{"formula": "Sc4CSeS2", "sg": "P-1", "case": "-2.4% biaxial strain in the (001) plane", "xc": "PBEsol", "average volume per atom [Å^3/atom]": 16}
{"formula": "Hf2Sn3S2Se8", "sg": "P3m1", "case": "+3% biaxial strain in the (0001) plane", "xc": "r2SCAN+D3(BJ)", "average volume per atom [Å^3/atom]": 26}
{"formula": "lead monosulfide (PbS)", "sg": "Amm2", "xc": "PET-OMAD-S (machine-learned potential)", "average volume per atom [Å^3/atom]": 29, "lab value": "PbS (Fm-3m): volume = 26.15 Å³/atom (diffraction)"}
{"formula": "Pt4SiGe3", "sg": "Pm", "xc": "MACE-MPA-0 (machine-learned potential)", "average volume per atom [Å^3/atom]": 16}
{"formula": "CoNi8CuSn2", "sg": "P3m1", "xc": "r2SCAN+rVV10", "average volume per atom [Å^3/atom]": 12}
{"formula": "Ga2Al4Sb5As", "sg": "Cm", "xc": "PET-MAD-S 1.6 (machine-learned potential)", "average volume per atom [Å^3/atom]": 28}
{"formula": "ordered Mg0.5Cd0.5Se", "sg": "P3m1", "xc": "PET-OMAD-S (machine-learned potential)", "average volume per atom [Å^3/atom]": 27}
{"formula": "Ba2Pd4Sn3Bi", "sg": "P-4m2", "xc": "MS1", "average volume per atom [Å^3/atom]": 25}